- ErIrPtSi2 [P4/nmm, No. 129]: GGA-PBE volume 17 Å³ per atom
- Li5Mn2NbO8 [I4/m]: r²SCAN energy of formation -2.3 eV per atom
- Ba2Hg2O3I2 [C2/m, No. 12]: DFT-LDA density 7.33 g/cm³
- villiaumite (NaF): r²SCAN calculated least direct gap 7.28 eV [measured: optical gap = 10.6 eV (lowest absorption peak)]